[hybrid DFT (HSE06)] K₂Sn₂O₃ (space group I2₁3, No. 199): E_form = -1.43 eV atom⁻¹
[DFT (r2SCAN)] SmTa₂₆C₂₇ (space group P3̄m1, No. 164): r2SCAN full-QHA average linear CTE at 300 K = 6.8 ×10⁻⁶ K⁻¹, percentage of the positive CTE contribution offset by negative-Grüneisen modes at 300 K (r2SCAN) = 0.00 %
[hybrid DFT (HSE06)] MgMnTa₄O₁₂ (space group Cmmm, No. 65): highest magnetic moment on any atom = 4.20 Bohr magnetons, magnetization = 0.00 T, energy change from FM to the most stable non-FM ordering = -4 meV per magnetic atom
[r²SCAN+U] Sr5Cu2O8 (space group I4/mmm), (101) surface: surface formation energy = 0.90 J m-2
[r²SCAN+D4] HfTiTe (space group P4/nmm, No. 129): V/N = 23.3 Å³ per atom
[DFT (r2SCAN)] orthorhombic bismuth niobate, (010) surface: surface formation energy = 0.68 J m-2
[r²SCAN+rVV10] Cu₄Zr₃Te₆ (space group C2/m, No. 12): shear modulus = 19 GPa, modulus of elasticity in tension = 49 GPa
[r²SCAN+rVV10] Zn₂PtO₄ (space group Cm, No. 8), (201̄) surface (remark: may be polar): surface formation energy = 1.60 J m-2
[DFT (r2SCAN)] Hf₂₉TiO₃₂N₁₈ (space group Cm, No. 8) (remark: the magnetic order is undecided): highest magnetic moment on any atom = 1.22 Bohr magnetons, magnetization = 0.02 T, energy change from FM to the most stable non-FM ordering = 0.0 meV per magnetic atom
[hybrid DFT (HSE06)] Al₂SiO₅ (space group C2/c, No. 15): calculated lowest direct bandgap = 7.99 eV; vs measured: Al2SiO5 (Pnma): band gap = 9.1 eV (single crystal, XPS valence edge plus core-level electron energy loss onset)
[r²SCAN+rVV10] indium sulfide bromide (InSBr) (space group R3m, No. 160), (112̄3) surface (remark: perhaps lowered by a distortion): surface formation energy = 0.47 J m-2
[DFT (r2SCAN)] K4Li3Tl2Ga3F18 (space group Immm): V/N = 12.9 Å³ per atom
[the Wannier-Mott model (on r²SCAN's masses and permittivity)] InAl2P3 (space group Cmc21) (remark: by the Wannier-Mott model): calculated exciton binding energy E_b accounted for in the optical band gap = 0.03 eV
[hybrid DFT (HSE06)] Be₃WN₄ (space group I4̄2m, No. 121): calculated lowest direct bandgap = 4.59 eV, calculated density = 6.26 g/cc, ΔE vs. competing phases = 63 meV atom⁻¹
[DFT (r2SCAN)] PbSi₁₇O₃₆ (space group I4̄, No. 82), (110) surface: surface formation energy = 1.62 J m-2
[DFT (r2SCAN)] HoMo₁₅C₈ (space group P1, No. 1): V/N = 12.8 Å³ per atom
[DFT (r2SCAN)] VRu₆Ir₂ (space group Cmcm, No. 63), (010) surface: surface formation energy = 2.99 J m-2
[r²SCAN, with faces that a learned potential relaxed and DFT didn't] dititanium oxide (Ti₂O) (space group P4₂/mnm, No. 136), face: (0 0 1): 5 nm particle formation energy from slabs optimized with a machine learning potential rather than DFT = -1.720 eV atom⁻¹
[r²SCAN+U] MgNi₇Si₄O₁₆ (space group R3̄m, No. 166) (remark: the magnetic order is undecided): highest magnetic moment on any atom = 1.71 Bohr magnetons, magnetization = 0.09 T, energy change from FM to the most stable non-FM ordering = -3 meV per magnetic atom
[DFT (r2SCAN)] Rb2HgH4 (space group Fddd), (010) surface: IP = 4.97 eV
[DFT (r2SCAN)] V₂MoC₃ (space group C2/m, No. 12): E_form = -0.31 eV atom⁻¹
[DFT (r2SCAN)] Hf₅Zr₄Pt₁₈ (space group F4̄3m, No. 216), Hᵢ defect (remark: in a cell of 27 atoms): H binding energy (one added atom) = 0.75 eV, excess volume of the cell with one added H atom over the pristine cell = 2.6 Å^3
[r²SCAN+rVV10] BiInTe₂ (space group Fd3̄m, No. 227): shear modulus = 25 GPa, modulus of elasticity in tension = 61 GPa
[r²SCAN+rVV10] Rb₃Zr₈W₄₄Bi₈ (space group P4/mmm, No. 123), ISPIN = 1: E_form = -0.04 eV atom⁻¹